{"formula": "CdMn4S5", "sg": "I4/m", "xc": "r2SCAN, Reuss's bound at 300 K", "bulk modulus in the Reuss approximation at T = 300 K from the r2SCAN meta-GGA [GPa]": 79.3}
{"formula": "ordered Ba₀.₅Sr₀.₅F₂", "sg": "#123", "xc": "r2SCAN, Reuss's bound at 300 K", "bulk modulus in the Reuss approximation at T = 300 K from the r2SCAN meta-GGA [GPa]": 61.6}
{"formula": "terbium niobium oxide (TbNbO₄)", "sg": "#15", "xc": "r2SCAN, Reuss's bound at 300 K", "bulk modulus in the Reuss approximation at T = 300 K from the r2SCAN meta-GGA [GPa]": 131.5}
{"formula": "Zn₃GeP₂Se₂", "sg": "#115", "xc": "r2SCAN+rVV10, Reuss's bound at 300 K", "bulk modulus in the Reuss approximation at T = 300 K from the r2SCAN meta-GGA [GPa]": 74.6}
{"formula": "takedaite (Ca₃(BO₃)₂)", "xc": "r2SCAN, Reuss's bound at 300 K", "bulk modulus in the Reuss approximation at T = 300 K from the r2SCAN meta-GGA [GPa]": 79.1}
{"formula": "Zn4Be3Si3O13", "sg": "P-43n", "xc": "r2SCAN, Reuss's bound at 300 K", "bulk modulus in the Reuss approximation at T = 300 K from the r2SCAN meta-GGA [GPa]": 139.4}
{"formula": "W-Pt compound WPt₃", "sg": "#194", "xc": "r2SCAN, Reuss's bound at 300 K", "bulk modulus in the Reuss approximation at T = 300 K from the r2SCAN meta-GGA [GPa]": 289.0}
{"formula": "Mg6ZnBe5Si6O24", "sg": "P1", "xc": "r2SCAN, Reuss's bound at 300 K", "bulk modulus in the Reuss approximation at T = 300 K from the r2SCAN meta-GGA [GPa]": 138.1}
{"formula": "CoSc(BO₃)₂", "sg": "#148", "xc": "r2SCAN, Reuss's bound at 300 K", "bulk modulus in the Reuss approximation at T = 300 K from the r2SCAN meta-GGA [GPa]": 190.8}
{"formula": "tetragonal LaC₂", "sg": "#139", "xc": "r2SCAN, Reuss's bound at 300 K", "bulk modulus in the Reuss approximation at T = 300 K from the r2SCAN meta-GGA [GPa]": 88.6, "experimental value": "bulk modulus 76.3 GPa (tetragonal CaC2-type, 300 K, synchrotron powder XRD in diamond anvil cell)"}
{"formula": "Th6Mn23-type Zr₆Fe₂₃", "xc": "r2SCAN, Reuss's bound at 300 K", "bulk modulus in the Reuss approximation at T = 300 K from the r2SCAN meta-GGA [GPa]": 136.6}
{"formula": "LaGeBO₅", "sg": "#144", "xc": "r2SCAN, Reuss's bound at 300 K", "bulk modulus in the Reuss approximation at T = 300 K from the r2SCAN meta-GGA [GPa]": 138.2}
{"formula": "scandium rhodium nitride (Sc₆RhN₄)", "sg": "#139", "xc": "r2SCAN, Reuss's bound at 300 K", "bulk modulus in the Reuss approximation at T = 300 K from the r2SCAN meta-GGA [GPa]": 162.7}
{"formula": "HgAl2SiSb4", "sg": "I-42m", "xc": "r2SCAN, Reuss's bound at 300 K", "bulk modulus in the Reuss approximation at T = 300 K from the r2SCAN meta-GGA [GPa]": 52.5}
{"formula": "MgSc2S4", "sg": "Fd-3m", "xc": "r2SCAN, Reuss's bound at 300 K", "bulk modulus in the Reuss approximation at T = 300 K from the r2SCAN meta-GGA [GPa]": 73.6}
{"formula": "calcium tin nitride (CaSnN₂)", "sg": "#166", "xc": "r2SCAN, Reuss's bound at 300 K", "bulk modulus in the Reuss approximation at T = 300 K from the r2SCAN meta-GGA [GPa]": 150.7}
{"formula": "CaPtO3", "sg": "Cmcm", "xc": "r2SCAN, Reuss's bound at 300 K", "bulk modulus in the Reuss approximation at T = 300 K from the r2SCAN meta-GGA [GPa]": 160.2}
{"formula": "Cu-Ag compound Cu₃Ag", "sg": "#129", "xc": "r2SCAN, Reuss's bound at 300 K", "bulk modulus in the Reuss approximation at T = 300 K from the r2SCAN meta-GGA [GPa]": 128.0}
{"formula": "zinc platinum oxide (ZnPt₂O₃)", "sg": "#119", "xc": "r2SCAN, Reuss's bound at 300 K", "bulk modulus in the Reuss approximation at T = 300 K from the r2SCAN meta-GGA [GPa]": 183.9}
{"formula": "Mg₄P₆N₁₂S", "sg": "#217", "xc": "r2SCAN, Reuss's bound at 300 K", "bulk modulus in the Reuss approximation at T = 300 K from the r2SCAN meta-GGA [GPa]": 149.0}
{"formula": "domeykite (Cu₃As)", "xc": "r2SCAN, Reuss's bound at 300 K", "bulk modulus in the Reuss approximation at T = 300 K from the r2SCAN meta-GGA [GPa]": 105.5}
{"formula": "AlSbO₄", "sg": "#60", "xc": "r2SCAN, Reuss's bound at 300 K", "bulk modulus in the Reuss approximation at T = 300 K from the r2SCAN meta-GGA [GPa]": 229.1}
{"formula": "nickel antimonide (Ni₃Sb)", "sg": "#139", "xc": "r2SCAN, Reuss's bound at 300 K", "bulk modulus in the Reuss approximation at T = 300 K from the r2SCAN meta-GGA [GPa]": 170.8}
{"formula": "Sm4MgGa6Al6", "sg": "Im-3m", "xc": "r2SCAN, Reuss's bound at 300 K", "bulk modulus in the Reuss approximation at T = 300 K from the r2SCAN meta-GGA [GPa]": 69.5}
{"formula": "Be₄SiO₆", "sg": "#21", "xc": "r2SCAN, Reuss's bound at 300 K", "bulk modulus in the Reuss approximation at T = 300 K from the r2SCAN meta-GGA [GPa]": 174.6}
{"formula": "magnesium hafnium oxide (MgHfO₃)", "sg": "#161", "xc": "r2SCAN, Reuss's bound at 300 K", "bulk modulus in the Reuss approximation at T = 300 K from the r2SCAN meta-GGA [GPa]": 166.2}
{"formula": "ordered Mg₀.₈Cd₀.₂S", "sg": "#87", "xc": "r2SCAN, Reuss's bound at 300 K", "bulk modulus in the Reuss approximation at T = 300 K from the r2SCAN meta-GGA [GPa]": 75.7}
{"formula": "baddeleyite-type TaON", "xc": "r2SCAN, Reuss's bound at 300 K", "bulk modulus in the Reuss approximation at T = 300 K from the r2SCAN meta-GGA [GPa]": 281.7}
{"formula": "Mn-Ni-Al compound Mn₇Ni₄Al₅", "sg": "#99", "xc": "r2SCAN, Reuss's bound at 300 K", "bulk modulus in the Reuss approximation at T = 300 K from the r2SCAN meta-GGA [GPa]": 83.1}
{"formula": "Mn₄Co₄SbAs₃", "sg": "#215", "xc": "r2SCAN, Reuss's bound at 300 K", "bulk modulus in the Reuss approximation at T = 300 K from the r2SCAN meta-GGA [GPa]": 107.2}
{"formula": "scandium zirconium sulfide (Sc₂ZrS₅)", "sg": "#12", "xc": "r2SCAN, Reuss's bound at 300 K", "bulk modulus in the Reuss approximation at T = 300 K from the r2SCAN meta-GGA [GPa]": 43.5}
{"formula": "FeCoB2", "sg": "Pmmn", "xc": "r2SCAN, Reuss's bound at 300 K", "bulk modulus in the Reuss approximation at T = 300 K from the r2SCAN meta-GGA [GPa]": 252.0}